DFT results

compound & symmetry & system & measured & method & remark & result \\
\hline
wurtzite CuI & P63mc & - & CuI (F-43m): formation enthalpy -67.8 kJ/mol (298.15 K), cohesive energy 123 kcal/mol (four-coordinate structure) & the RPA on formation and cohesion (on r2SCAN's orbitals) & - & formation energy from exact exchange plus RPA correlation (EXX+RPA) -0.31 eV per atom; RPA cohesive energy 2.53 eV per atom \\
orthorhombic manganese germanium nitride & - & - & - & r2SCAN & - & mean atomic volume 11.8 Å³ per atom \\
MoSi2O7 & P2_1 & - & - & r2SCAN+rVV10 & - & density ρ 3.36 g/cm^3; formation energy ΔEcp relative to the most competing phases 34 meV/atom; E_coh per atom 6.19 eV per atom \\
ScCa3 & P-3 & - & - & r2SCAN & - & maximum on-site magnetic moment 0.64 μB; spontaneous magnetization 0.00 T; spin polarization ratio at the Fermi energy (absolute value) 0.00 %; magnetic energy difference ΔE = E_other − EFM (lowest-energy other order) -10 meV per magnetic atom \\
Au3CuNbAs3 & Cm & - & - & r2SCAN+rVV10 & - & density ρ 11.32 g/cm^3; formation energy ΔEcp relative to the most competing phases 50 meV/atom; E_coh per atom 4.15 eV per atom; total DOS at the Fermi energy 0.18 per eV per atom \\
Cs2TeI4Cl2 & C2/m & - & - & r2SCAN & - & mean atomic volume 43.0 Å³ per atom \\
AlCa3As3 & Cmce & - & - & r2SCAN & - & density ρ 3.50 g/cm^3; E_coh per atom 3.88 eV per atom \\
Ga2CuCo3Ti2 & Pn-3m & double counting: fixed, bands: pbesol, kelvin: 600 & - & PBEsol+DMFT at 600 K with a fixed double counting, paramagnetic & - & paramagnetic DMFT band gap 0.0 eV; effective mass enhancement from dynamical mean-field theory 1.69; γ per formula unit (DMFT) 31.9 mJ/(mol K²); largest screened local moment along one axis from paramagnetic DMFT 0.38 μB; maximum root-mean-square z component of the instantaneous local moment in DMFT 1.59 μB \\
Ga3Pt5Co2Li2 & P4/nmm & - & - & r2SCAN & the magnetic order is undecided & maximum on-site magnetic moment 2.00 μB; spontaneous magnetization 0.26 T; spin polarization ratio at the Fermi energy (absolute value) 9 %; magnetic energy difference ΔE = E_other − EFM (lowest-energy other order) 2.7 meV per magnetic atom \\
magnesite (magnesium carbonate) & - & - & volume 9.31 Å³/atom (297 K, diffraction) & r2SCAN & - & mean atomic volume 9.2 Å³ per atom \\
SnGe2Si & P-4m2 & - & - & r2SCAN & - & density ρ 4.90 g/cm^3; formation energy ΔEcp relative to the most competing phases 71 meV/atom; E_coh per atom 3.85 eV per atom \\
Sn2VO6B & P2_1 & - & - & r2SCAN+rVV10 & - & mean atomic volume 15.9 Å³ per atom \\
Ga6CoO & P2_1/c & - & - & r2SCAN & - & mean atomic volume 16.2 Å³ per atom \\
HfO4C & P-6m2 & - & - & r2SCAN+rVV10 & - & ΔEf -2.45 eV per atom \\
Fe8Nb3Hf & P3m1 & double counting: fixed, bands: pbesol, kelvin: 600 & - & PBEsol+DMFT at 600 K with a fixed double counting & - & magnetic-ion character at the poorer band edge in DMFT, set to 0 if gapless or if a wide band determines the gap 0.00 % \\
SnNi2O5 & C2/c & - & - & r2SCAN+U+rVV10 & - & density ρ 6.30 g/cm^3; formation energy ΔEcp relative to the most competing phases 154 meV/atom; total DOS at the Fermi energy 0.28 per eV per atom \\
Mg2Si5N8 & Cc & - & - & r2SCAN & - & mean atomic volume 11.2 Å³ per atom \\
(301) LiLuN4O12 surface & I-4 & - & - & r2SCAN & - & surface formation energy 0.08 J m⁻² \\
IrN3O6 & R-3 & - & - & the RPA on formation and cohesion (on r2SCAN's orbitals) & - & formation energy from exact exchange plus RPA correlation (EXX+RPA) -0.18 eV per atom; RPA cohesive energy 3.81 eV per atom \\
MgSrPF & R-3m & - & - & r2SCAN & - & ΔEf -2.29 eV per atom \\
Ca5Fe2C8O24 & P1 & - & - & r2SCAN & - & theoretical band-gap energy 0.80 eV \\
Cu2NbHf & P-1 & - & - & r2SCAN & - & density ρ 10.65 g/cm^3; formation energy ΔEcp relative to the most competing phases 57 meV/atom; E_coh per atom 5.22 eV per atom; total DOS at the Fermi energy 0.87 per eV per atom \\
RuSr2IO6 & R-3 & - & - & r2SCAN & - & mean atomic volume 15.7 Å³ per atom \\
BiTiO3 & P1 & - & - & r2SCAN+U+rVV10 & - & ΔEf -2.42 eV per atom \\